MgHg2S3 [Cc], +2.4% uniaxial strain along [010]
functional: HSE
atomic volume: 25 Å3/atom

CaMgYTaO6 [F-43m]
functional: SevenNet-l3i5 (machine-learned potential)
atomic volume: 12 Å3/atom

Pt3AgAu intermetallic [Cm], R3m-ordered
functional: PET-MAD-S 1.6 (machine-learned potential)
atomic volume: 16 Å3/atom

ZnMnAsO [P4/nmm], all spins aligned parallel
functional: r²SCAN
atomic volume: 18 Å3/atom

ordered Ge1.5Si1.5N4 [R3], -1.5% uniaxial deformation along [0001]
functional: r²SCAN
atomic volume: 10 Å3/atom

lithium magnesium nickel hydride Li2MgNi3H9 [P-3m1], +1.5% biaxial strain parallel to (0001)
functional: GGA-PBEsol
atomic volume: 7 Å3/atom

yttrium tungsten oxide Y6WO12 [R-3], +1% uniaxial deformation along [0001]
functional: HSE
atomic volume: 13 Å3/atom
experimental value: unstrained Y6WO12 (R-3): volume 13.48 Å³/atom (diffraction)

PbHg5S4Se2 [P3m1]
functional: GGA-PBEsol
atomic volume: 28 Å3/atom

LaAsO4 [I41/a]
functional: MACE-MPA-0 (machine-learned potential)
atomic volume: 14 Å3/atom

HfNbF6 [Fm-3m], +1% biaxial strain in the (111) plane
functional: CHGNet 0.3.0 (machine-learned potential)
atomic volume: 19 Å3/atom

C10H6O6 [C2/c], at 6 GPa
functional: PET-OMAD-S+D3(BJ) (machine-learned potential)
atomic volume: 8 Å3/atom
experimental value: C10H6O6 (C2/c) at ambient pressure: volume 10.47 Å³/atom (296 K, diffraction)

ordered Zr0.5Ti0.5Pd [P4/mmm], -1.5% biaxial strain parallel to (001)
functional: MS-PBEl
atomic volume: 17 Å3/atom

Mn2Co3NiAu2N [Fmm2], -0.75% biaxial strain parallel to (001)
functional: r²SCAN
atomic volume: 12 Å3/atom

chalcopyrite AgAlSe2, +1.6% uniaxial deformation along [110]
functional: r²SCAN
atomic volume: 25 Å3/atom
experimental value: unstrained AgAlSe2 (I-42d): volume 23.83 Å³/atom (diffraction)

RbRhS2 [R3m]
functional: GGA-PBEsol
atomic volume: 21 Å3/atom

ordered TaW4.5Mo0.5 [P-3m1], +0.8% biaxial strain parallel to (11-20)
functional: r²SCAN
atomic volume: 16 Å3/atom

Ag2SbGaTe4 [Fmm2]
functional: r²SCAN
atomic volume: 33 Å3/atom

BaCuZn2 intermetallic [R-3m]
functional: MACE-MPA-0 (machine-learned potential)
atomic volume: 25 Å3/atom

KSbN2 [Fd-3m]
functional: WC
atomic volume: 22 Å3/atom

PtCu3Al3 intermetallic [R3m]
functional: GGA-PBEsol
atomic volume: 14 Å3/atom

CaIr2Pb7 intermetallic [I4/mmm]
functional: GGA-PBEsol
atomic volume: 26 Å3/atom

Tl2SeCl4Br2 [I4/mmm]
functional: PET-OMat-S (machine-learned potential)
atomic volume: 31 Å3/atom

C6H5NO3 [P21/m], at p = 4 GPa
functional: r2SCAN+D3(BJ)
atomic volume: 8 Å3/atom
experimental value: C6H5NO3 (P21/m) at ambient pressure: volume 9.91 Å³/atom (125 K, diffraction)

Gd4SnPTe2 [Cmmm], P2/m order with 62% unlike pairs
functional: r²SCAN
atomic volume: 29 Å3/atom